Simulation summary

Task: estimate the vdW-DF-C09 result for a sheet of Bi4Sb2Te9 (remark: doubtful: it includes the strain energy of another functional's geometry).
Answer: formation energy -0.1 eV/atom

Task: estimate the GGA-PBEsol result for the tetragonal CdBaPF(100) surface in P4/nmm (film 4.3 angstroms in thickness).
Answer: surface energy 0.7 J/m2

Task: estimate the LDA result for a (11-20) film of Sc2Al (about 7 Å thick).
Answer: work function 4.0 eV

Q: What does HSEsol give for delafossite silver indium oxide?
A: The calculated smallest direct gap is 2.491 eV.
When AgInO2 (R-3m) is measured, the smallest direct gap is 3.0 eV (3-layer polytype, powder, diffuse reflectance).

Q: What does GGA-PBE give for the tetragonal AlNaGe(100) surface in P4/nmm (film 6.2 angstroms in thickness) (remark: doubtful: it includes the strain energy of another functional's geometry)?
A: The surface energy is 0.6 J/m2.

Task: estimate the GGA-PBEsol result for the epsilon-InAu3(100) surface (film 7.1 angstroms in thickness).
Answer: work function 4.9 eV

Task: estimate the MACE-MPA-0 (machine-learned potential) result for TiWCN in P3m1.
Answer: shear modulus (Hill average) 75.70 GPa, Young's modulus (Hill average) 209.2 GPa, elastic constant C11 502.7 GPa, elastic constant C12 199.6 GPa, elastic constant C13 179.7 GPa and elastic constant C33 524.9 GPa

Task: estimate the PET-OMat-S (machine-learned potential) result for a freestanding sheet of Hf3Se4STe (remark: doubtful: the cell and its end members may not have kept one structure).
Answer: energy of mixing from Hf3Se5Te and Hf3S5Te as such sheets 0.018 meV/atom

Q: What does GGA-PBE give for the phenacite-type germanium nitride(0001) surface (film 4.7 angstroms in thickness)?
A: The electron affinity is 5.8 eV.

Task: estimate the GFN1-xTB (tight binding) result for orthorhombic Al2Ga2As3P in Fmm2.
Answer: transverse speed of sound in a polycrystal 2.754 km/s and elastic Debye temperature 324.1 K

Task: estimate the GGA-PBEsol result for the (100) surface of PtNiSi in I-4m2 (5.8 Å film).
Answer: work function 5.0 eV

Task: estimate the WC result for the SC16 gallium arsenide(110) surface in Pa-3 (film 9.7 angstroms in thickness).
Answer: ionization energy 4.6 eV
Experimentally, GaAs (zinc blende, F-43m) has an ionisation energy of 5.5 eV (single crystal, (110) face, cleaved in UHV).

Task: estimate the GGA-PBE result for Na substituting for Zr in Zr2Co2In in P4/mbm (8.33% Na).
Answer: lattice constant a 7.190 Å, lattice constant c 3.325 Å, mean distance from the doped site to its 6 nearest neighbours 2.811 Å and change in volume per atom 0.509 %

Task: estimate the GGA-PBEsol result for a neutral vacant Hf site (VHf) in rhombohedral NbHfCN in R3m (vs. pure elements, 28 atoms/cell) (remark: doubtful: it includes the strain energy of another functional's geometry).
Answer: formation energy 4.7 eV

Q: What does MACE-MPA-0 (machine-learned potential) give for wolframite-type ScTaO4 in P2/c?
A: The volume is 12 Å³/atom.

Task: estimate the GGA-PBE result for the (010) surface of marcasite-type RuSb2 in Pnnm (16.7 Å film).
Answer: calculated band gap 0.0 eV
As measured, bulk RuSb2 (Pnnm) has a band gap of 0.3 eV (powder, 300 K, thermal activation of conductivity).

Task: estimate the revPBE result for trigonal Ga6N5As in P3m1 (remark: doubtful: the average over energy may be far from the value at the Fermi level itself, and can even change the other way).
Answer: density of states within about 0.4 eV of the Fermi level 0.122 states/eV per atom

Task: estimate the LDA result for the rhombohedral indium sulfide(0001) surface in R-3c (film 8.8 angstroms in thickness).
Answer: calculated band gap 1.6 eV
Measurements on bulk In2S3 (I41/amd) find a band gap of 1.96 eV.

Task: estimate the r²SCAN+D3(BJ) result for a freestanding sheet of monoclinic Sn2ZrHfS8 in Pm (1L).
Answer: mean distance to the nearest neighbour 2.537 Å, height between the outermost atoms 3.060 Å, lattice constant a 3.650 Å and lattice constant b 12.71 Å

Task: estimate the PBE+D4 result for a neutral vacant P site (VP) in trigonal Al2NP in P3m1 (vs. pure elements, 36 atoms/cell) (remark: doubtful: it includes the strain energy of another functional's geometry).
Answer: formation energy 1.7 eV

Task: estimate the GGA-PBEsol result for a (10-10) slab of Mo3TaN4 (about 7 Å thick, with phosphorus in place of the outermost nitrogen).
Answer: work function 5.0 eV

Task: estimate the PBE+D3 result for a neutral vacant O site (VO) in tetragonal zinc oxide in P4_2/mnm ((001) biaxial strain ε = +3%, 32-atom cell, O-rich limit) (remark: doubtful: it includes the strain energy of another functional's geometry).
Answer: formation energy 3.7 eV

Q: What does GGA-PBE give for the (010) surface of cotunnite-type CaH2 in Pnma (5.3 Å film)?
A: The electron affinity is 1.0 eV.

Task: estimate the GGA-PBE result for a freestanding sheet of monoclinic PtSn2SSe5 in Cm (2-layer) (remark: doubtful).
Answer: ionization energy 6.0 eV